Simulation summary

- C40 CrSi2, (0001) surface plane, film thickness 8.4 Å: DFT (PBEsol) calculated electronic band gap 0.0 eV [measured: bulk CrSi2 (C40 hexagonal, P6222): band gap = 0.35 eV (indirect)]
- rock-salt PbSe (Fm-3m, #225), (110) surface plane, film thickness 13.2 Å: HSE06 hybrid DFT calculated electronic band gap 1.5 eV [measured: bulk PbSe (Fm-3m): band gap = 0.26 eV (295 K, optical absorption edge)]
- CsKBa4As2Br4 (Imm2): HSE06@PBE calculated electronic band gap 1.7 eV
- BiSbTe3 (P2_1/m, #11), sheet, 2 layers thick: PBE+D3(BJ) calculated electronic band gap 0.5 eV
- ordered In0.2Ga0.8P (Cm, #8), (010) surface plane, film thickness 5.8 Å: DFT-LDA calculated electronic band gap 0.5 eV
- InGaAl2O6 (Cm): HSE06@PBE calculated electronic band gap 4.6 eV
- Y2In (P6_3/mmc, #194), (10-10) surface plane, film thickness 13.8 Å: DFT (PBEsol) calculated electronic band gap 0.0 eV
- hexagonal GaP, (11-20) surface plane, film thickness 7.8 Å: DFT (PBE) calculated electronic band gap 1.7 eV [measured: GaP (wurtzite, P63mc): band gap = 2.13 eV (nanostructure, 4 K)]